DFT results

crystal; space group; system; lab value; theory; remark; result
A15 Zr3Au; Pm-3n; -; -; revPBE; doubtful: it includes the strain energy of another functional's geometry; ΔE_f -0.33 eV per atom
Ta2Mo2O11; R-3m; +2.25% uniaxial strain along [11-20]; -; PBE+D3(BJ); -; m_e* 0.71 mₑ
CsKSn2Br6; P4/mmm; -; -; PBEsol; -; "ρ 3.842 g/cm³; mean NN distance 3.115 Å; unit cell dimension a 5.769 Å; unit cell dimension c 11.54 Å; ⟨d⟩ from the Br site to its 2 NNs 2.885 Å"
ZrO2; Fm-3m; on the lattice of CeO2; unstrained ZrO2 (monoclinic, P21/c): highest zone-centre phonon 757 cm⁻¹ (highest Raman-active mode, Raman spectroscopy); PBEsol; without LO-TO splitting; top zone-centre optical mode 417 cm-1
C15 HfV2; -; (001) biaxial strain, ε = +2%; -; SevenNet-0 (machine-learned potential); -; "ΔE vs. the undeformed cell 3.393 meV atom⁻¹; avg. in-plane stress (+ = tension) 1.717 GPa"
pyrite-type PdS2; -; -; PdS2 (Pbca): formation enthalpy -19.4 kcal/mol, or -0.28 eV/atom (298 K); PET-MAD-S 1.6 (machine-learned potential); doubtful: it includes the strain energy of another functional's geometry; ΔE_f -0.29 eV per atom
Bi2O2Te; I4/mmm; -; a = 3.98, c = 12.7 Å (tetragonal layered); PBEsol; -; "unit cell dimension a 3.969 Å; unit cell dimension c 12.62 Å; ρ 9.650 g/cm³; mean NN distance 2.549 Å"
Fe3NiB4; Imm2; (010) biaxial strain, ε = +2.4%; -; PBEsol; -; magnetic moment 0.43 μB/atom